Within SevenNet-l3i5+D3(BJ) (machine-learned potential), B2PSb [R3m] (+2% uniaxial strain along [11-20]) is found to have a strain energy per atom of 3.092 meV atom⁻¹ and a uniaxial stress (+ tensile, − compressive) of 3.418 GPa.
Cl6Cs2GaLi [Fm-3m] (at 1 GPa) was studied in AM05, where its average high-frequency dielectric constant equals 3.257, its long-wavelength index of refraction (isotropic average) equals 1.805 and its optical birefringence (extraordinary minus ordinary) equals 0.000.
AgCuHgGeTe4 [I-4] was studied in PET-OMat-S (machine-learned potential), where its single-crystal elastic constant C44 equals 22.89 GPa, its Poisson's ratio (Hill) equals 0.331, its longitudinal sound speed in the polycrystalline material equals 3.159 km s⁻¹, its aggregate shear-wave velocity V_S equals 1.588 km s⁻¹ and its Θ_D (elastic) equals 168.2 K.
LiHF [C2/m] was studied in PBEsol+D4, where its E_form equals -1.9 eV atom⁻¹.
Within OFR2, Li2Zn [Cmcm] is found to have an E_form of -0.1 eV atom⁻¹.
Within PBEsol, Heusler Pd2SnTi [Fm-3m] (remark: without LO-TO splitting) is found to have an ω_max(Γ) of 180 1/cm.
AuBa2CoN [P4/mmm] was studied in PBEsol, where its mean atomic volume equals 22 Å3/atom.
As measured, unstrained GeO4Zr (I41/a) has a volume of 10.41 Å³/atom (diffraction). Within PBEsol, GeO4Zr [Cmmm] (-1.5% biaxial strain in the (001) plane) is found to have a mean atomic volume of 11 Å3/atom.